With r2SCAN+SOC, we obtain for the Cu-Ti-Al compound CuTi4Al5 (P4/mmm, #123) an energy of formation of -0.4 eV per atom.

Calculations on CoNiGe2Si2 (R3m, #160) (+1% isotropic strain within the (0001) plane) with PET-OMat-S (machine-learned potential) yield a volume of 14 Å³ per atom.

Calculations on Zn2GeVAs4 (I-42m, #121) with PBEsol (remark: not the ground state) yield a volume of 22 Å³ per atom.

Calculations on In6TeSe2S3 (P3m1, #156) with PBEsol+D3(BJ) (remark: doubtful: it includes the strain energy of another functional's geometry) yield an energy of formation of -0.4 eV per atom.

Calculations on the mercury carbide Hg2C (Fm-3m, #225) with WC yield a density of states within about 0.2 eV of the Fermi level of 0.322 states/eV per atom and a mean Fermi velocity of 4.654 10⁵ m/s.

Calculations on ordered Rb2Te0.5S0.5Se2 (Cm, #8) (+2.4% biaxial strain in (100), no Poisson relaxation) with HSE06 yield a calculated smallest direct gap of 1.807 eV.

With SevenNet-0 (machine-learned potential), we obtain for BeLi2F4 (I-42m) an energy of formation of -3.0 eV per atom. In experiments on BeLi2F4 (R-3), the formation enthalpy is -2274 kJ/mol (298 K).

Calculations on Al5N3PBi (R3m) with PET-OMAD-S (machine-learned potential) yield a lowest optical phonon at the zone centre (negative if imaginary) of -29.02 cm⁻¹.

With PBEsol, we obtain for MoAs2 (C2/m) (+3.6% biaxial strain in the (001) plane, other dimensions held) a density of states within about 0.2 eV of the Fermi level of 0.443 states/eV per atom, an energy relative to the unstrained cell of 42.82 meV/atom and a mean in-plane stress, positive in tension of 10.45 GPa.

With r2SCAN+D3(BJ), we obtain for C7H10O5 (P21) (remark: doubtful) a hole mass (harmonic mean over directions) of 7.157 m_e.

Calculations on MgCd3ZnS3Se2 (P1) (P1 order with 45% unlike pairs) with HSE06 yield an energy of formation of -0.9 eV per atom.

Calculations on a 2D form of Sb2SeS2 (isotropic in-plane strain of +1.5%) with r2SCAN yield a mean electron mass of 0.23 electron masses.

With PET-OMat-S (machine-learned potential), we obtain for the gold antimonide Au3Sb (Pm-3m, #221) a bulk modulus of 103 GPa.

With HSE06, we obtain for the yttrium bismuth molybdenum nitride YBi3Mo4N12 (C2, #5) a lattice constant a of 10.88 Å, a lattice constant b of 9.866 Å, a lattice constant c of 6.179 Å, a density of 6.682 g/cm³, a mean distance to the nearest neighbour of 1.909 Å and a β of the conventional cell of 108.1 °.

With r2SCAN, we obtain for NbPd (P4/nmm) an elastic constant C44 of 87.83 GPa.

With MACE-MPA-0 (machine-learned potential), we obtain for the Re-Fe-Ni compound ReFe5Ni (R3m, #160) an elastic constant C11 of 252.5 GPa, an elastic constant C12 of 127.6 GPa, an elastic constant C13 of 63.66 GPa, an elastic constant C33 of 241.2 GPa and an elastic constant C44 of 28.85 GPa.

Calculations on ordered Sn2CTe0.5Se0.5 (P-6m2, #187) with MS1 yield an energy of formation of 0.7 eV per atom.

Calculations on the copper titanium oxide Cu2TiO4 (Fd-3m, #227) with r2SCAN+rVV10 (remark: doubtful: it includes the strain energy of another functional's geometry) yield an energy of formation of -1.8 eV per atom.

Calculations on Ag2In5 (C2/m) with PBEsol yield a volume of 22 Å³ per atom.

With TASK, we obtain for C8H6Te2 (P21/c, #14) (remark: doubtful) a hole mass (harmonic mean over directions) of 2.602 m_e.

With TASK, we obtain for PbCO3 (Pmmn, #59) (lattice parameters set to BaCO3 values) a mean electron mass of 1.52 electron masses.

With r2SCAN+rVV10, we obtain for NbSiSe (P4/nmm, #129) a density of states within about 0.2 eV of the Fermi level of 0.393 states/eV per atom.

Calculations on the barium iron oxide Ba2Fe2O5 (P4/mmm, #123) with HSE06 (remark: not the ground state) yield a largest spin moment on one atom of 4.058 μB. When BaFeO2.5 (monoclinic vacancy-ordered perovskite, P21/c) is measured, the ordered moment is 4.2 μB (for Fe, 300 K, neutron powder diffraction).

With r2SCAN, we obtain for La3Rh2CdGa2 (Amm2) (remark: without LO-TO splitting) a top optical phonon of 180 cm⁻¹.

Calculations on LiH4PCO3 (P21/c, #14) (+1.2% [010] uniaxial strain) with HSE06+D3(BJ) yield a calculated smallest direct gap of 7.782 eV.

Calculations on C40 CrSi2 (P6222) (+1.5% biaxial strain in the (0001) plane) with PBEsol yield an energy relative to the unstrained cell of 6.945 meV/atom and a mean in-plane stress, positive in tension of 6.224 GPa.

With r2SCAN, we obtain for the niobium germanide NbGe2 (I4/mmm, #139) (-1.5% isotropic strain within the (001) plane) a lattice constant a of 3.336 Å, a lattice constant c of 8.564 Å, a density of 8.299 g/cm³, a mean distance to the nearest neighbour of 2.748 Å, a shortest distance from Ge to its first shell of neighbours of 2.748 Å and a longest distance from Ge to its first shell of neighbours of 2.873 Å. Experiment gives unstrained NbGe2 (CrSi2 type, P6222) a density of 8.295 g/cm³ (X-ray density).

With HSE06, we obtain for the copper cadmium aluminum sulfide CuCdAlS3 (Cm, #8) a calculated band gap of 2.0 eV.

With r2SCAN, we obtain for the zinc selenide ZnSe (R3m, #160) (+1% isotropic strain within the (0001) plane) a volume of 23 Å³ per atom. Experiment gives unstrained ZnSe (F-43m) a volume of 22.55 Å³/atom (diffraction).

With SevenNet-0 (machine-learned potential), we obtain for Ti5MoCo4 (P4/mmm) a bulk modulus of 174 GPa.

Calculations on the Au-Sn compound Au3Sn (I4/mmm, #139) with r2SCAN yield a reflectance at 589 nm of 76.00 %, a refractive index at 589 nm of 2.010, an extinction coefficient at 589 nm of 4.943 and an extinction coefficient at 193 nm of 1.842.

Calculations on the Mn-Co-Bi compound MnCoBi3 (Cmmm, #65) (shear strain of +1.8% between the [001] and [010] directions) with PBEsol yield a net moment of 0.8 μB per atom.